At the GAM level, MnCu4In (space group F-43m) shows a volume per atom of 15 A^3/atom.

At the vdW-DF3-opt2 level, trigonal Co2Al2Si (space group #164) (+2% axial strain in the [0001] direction) shows a volume per atom of 13 A^3/atom.

According to SCAN, K2TiNbO6 (space group Fm-3m) has a volume per atom of 13 A^3/atom.

At the vdW-DF3-opt1 level, orthorhombic YScO3 (space group #74) (pressure: 5 GPa) shows a volume per atom of 12 A^3/atom.

At the r2SCAN level, tetragonal Nb2Zn (space group #129) shows a volume per atom of 17 A^3/atom.

At the SevenNet-0 (machine-learned potential) level, TiNiSi (space group C2/m) shows a volume per atom of 13 A^3/atom. In experiments on TiNiSi (Pnma), the volume is 13.19 Å³/atom (diffraction).

According to BEEF-vdW, tetragonal Cu2SnGeP4 (space group #82) has a volume per atom of 21 A^3/atom.

According to r2SCAN, Mg2SiO4 (space group I-42d) has a volume per atom of 11 A^3/atom. Experiment gives Mg2SiO4 (Pnma) a volume of 10.37 Å³/atom (diffraction).

According to HSEsol, orthorhombic Ag10PtAu (space group #69) has a volume per atom of 17 A^3/atom.

At the PET-OMat-S (machine-learned potential) level, tetragonal SiSe2 (space group #122) (under biaxial strain of +3.6% in the (001) plane) shows a volume per atom of 29 A^3/atom. Experiment gives unstrained SiSe2 (Ibam) a volume of 28.28 Å³/atom (diffraction).

According to r2SCAN, rhombohedral Sn2Cd3Se2Te3 (space group #160) has a volume per atom of 28 A^3/atom.

At the r2SCAN level, rhombohedral In2BiSe (space group #166) shows a volume per atom of 28 A^3/atom.

At the SG4 level, monoclinic NiBi2 (space group #12) (pressure: 1 GPa) shows a volume per atom of 22 A^3/atom.

At the AM05 level, PdPt2Sb2 (space group R-3m) (+2% uniaxial strain along [1-100]) shows a volume per atom of 20 A^3/atom.

At the r2SCAN level, cubic ZrRu2Si (space group #225) (-3% axial strain in the [001] direction) shows a volume per atom of 15 A^3/atom.

According to PET-OMat-S (machine-learned potential), monoclinic NiP2 (under biaxial strain of +1.5% in the (010) plane) has a volume per atom of 15 A^3/atom. In the lab, unstrained NiP2 (C2/c) shows a volume of 14.50 Å³/atom (diffraction).